crystal	space group	system	theory	result	measured
SnSi5C6	P31m	neutral Vac_C (site 3 of 3), supercell size: 36 atoms, reference: pure elements	DFT-PBEsol	E_form 3.28 eV	-
wurtzite zinc(II) oxide	P6_3mc	(10-10) surface, 5.7-Å-thick slab	DFT (LDA)	electron affinity χ 4.98 eV	electron affinity = 4.6 eV ((10-10) face)
TaRu3	Pm-3m	Fe_Ru, substituted fraction x = 1/24	SevenNet-0 (machine-learned potential)	substitution energy E_sub 0.31 eV	-
L10 FePt	P4/mmm	-	DFT (LDA)	magnetic moment per atom 1.55 Bohr magnetons per atom	net moment = 1.7 μB/atom
InN (indium(III) nitride)	F-43m	(110) surface, 10.7-Å-thick slab	RPBE	ionisation energy 5.04 eV	-
rock-salt YP	Fm-3m	-	DFT-PBEsol	DOS within ~0.4 eV of EF 0.116 states/eV per atom	-
Ca12Si3GeO4	Pmm2	-	DFT-PBEsol	excess enthalpy over a mechanical mixture of Imma Ca3SiO and Imma Ca3GeO 0.014 meV/atom	-
Ga3P2As	P3m1	(11-20) surface, 5.9-Å-thick slab	DFT-PBE	average nearest-neighbor distance 2.382 Å; height difference between the highest and lowest nuclei in the film 4.590 Å; minimum interatomic distance 2.343 Å	-
CaAl2Si2	P-3m1	Ga_Si, 16.7% Ga substitution	DFT-PBE	DOS within ~0.4 eV of EF 0.221 states/eV per atom	-
Nb2Mo2SeS5	Pm	-	LAK	DOS within ~0.4 eV of EF 0.338 states/eV per atom	-
W2SSe3	P3m1	Mo_W (next to 3 S and 3 Se), substituted fraction x = 1/8	PET-OMAD-S+D3(BJ) (machine-learned potential)	substitution energy E_sub -0.32 eV	-
In2NP	P3m1	(11-20) surface, 9.5-Å-thick slab	DFT-PBE	calculated electronic band gap 0.37 eV	-
InGaPAs	-	film, in (11-20) orientation,, roughly 8 angstroms thick, using the ordered phase's crystallographic axes, outermost arsenic atoms replaced by nitrogen	HSE06@PBE	calculated electronic band gap 1.68 eV	-
Mg5In	P-62m	(10-10) surface, 14.4-Å-thick slab	PET-OMAD-S (machine-learned potential)	surface energy γ 0.73 J/m^2	-
CaN2 (calcium diazenide)	I4/mmm	(100) surface, 5.3-Å-thick slab	PBE+D4	DOS within ~0.2 eV of EF 0.617 states/eV per atom	-
CoNi3Si8	P4/mmm	-	DFT-PBE	DOS within ~0.4 eV of EF 0.235 states/eV per atom	-
Na2CuF4	P2_1/c	(010) surface, 13.8-Å-thick slab	DFT-PBEsol	average nearest-neighbor distance 2.004 Å; height difference between the highest and lowest nuclei in the film 12.70 Å; minimum interatomic distance 1.899 Å	-
Zn2In2Se3S	P4/mmm	-	DFT-PBEsol	K0 73 GPa	-
Sn3ZnO4	Pmm2	F substituting for O (next to 2 Zn), 1 in 16	SevenNet-l3i5+D3(BJ) (machine-learned potential)	substitution energy E_sub -0.55 eV	-
WTeSe	C2/m	isolated sheet, 1L	HSE06@PBE	calculated electronic band gap 1.87 eV	-
Pb2SnSiO6	R-3	-	PBE+D3	ΔHf -1.72 eV per atom	-
Mg2NiZnSn2	R3m	(11-20) surface, 8.7-Å-thick slab	DFT-PBEsol	work function 4.11 eV	-
Sc5MnAl2C2	I4/mmm	-	MACE-MPA-0 (machine-learned potential)	ΘD (elastic) 589.6 K	-
Mg5Zn2O7	P-1	neutral H_i, supercell size: 28 atoms, reference: pure elements	MACE-MPA-0 (machine-learned potential)	E_form 2.06 eV	-